Computed values

Cu3ZnF8 (space group No. 65) / SevenNet-l3i5 (machine-learned potential) / volume: 11.8 Å³ per atom
SnSi5C6 (space group P3m1) / DFT (PBE) / calculated band gap: 0.69 eV
B4 MgO, +3% (11-20) biaxial strain, out-of-plane dimension fixed / MACE-MPA-0 (machine-learned potential) (remark: without LO-TO splitting) / highest zone-center phonon frequency: 481 cm⁻¹ [experimental value: unstrained MgO (rocksalt, Fm-3m): highest zone-centre phonon 396 cm⁻¹ (single crystal, 300 K, infrared spectroscopic ellipsometry)]
VReS4 (space group P-6m2) / DFT-LDA / volume: 15.7 Å³ per atom
ZrO2 (space group No. 137), +3% (001) biaxial strain / rigid-ion Morse (force field) (remark: doubtful) / energy relative to the unstrained cell: 43.29 meV/atom / mean in-plane stress, positive in tension: 19.86 GPa
CsCrF4 (space group No. 189) / DFT (r2SCAN) / largest spin moment on one atom: 2.850 μB
ZnSiO3 (space group R32) / DFT-LDA / mean electron effective mass: 0.32 electron masses
CaMn2SnO6 (space group Amm2) / PBE+U / formation energy: -2.10 eV per atom
KYPt2Sb2 (space group No. 25) / DFT (PBE) / volume: 24.4 Å³ per atom
LaCuHf2O6 (space group No. 123) / DFT (PBEsol) / volume: 13.1 Å³ per atom
1T-PtSe2 (space group P-3m1), at 0.5 GPa / PBE+D3(BJ) / lowest optical phonon at the zone centre (negative if imaginary): 159.5 cm⁻¹
CaV2As2 (space group P-3m1), -0.75% biaxial strain in the (0001) plane / DFT (PBE) / strain normal to the (0001) plane: 0.484 %
Pb3Zn3S2Se4 (space group No. 99) / DFT (r2SCAN) (remark: doubtful) / density of states within about 0.4 eV of the Fermi level: 0.096 states/eV per atom
EuSrHfZrO6 (space group No. 216) / DFT (PBE) / lattice constant a: 8.305 Å / density: 7.018 g/cm³ / mean distance to the nearest neighbour: 2.243 Å
YGaAl2N4 (space group No. 156), uniaxial [0001] strain of -3% / PET-OMat-S+D3(BJ) (machine-learned potential) / volume: 12.3 Å³ per atom
InGa2N3 (space group No. 8) / DFT (PBE) / mean electron effective mass: 0.07 electron masses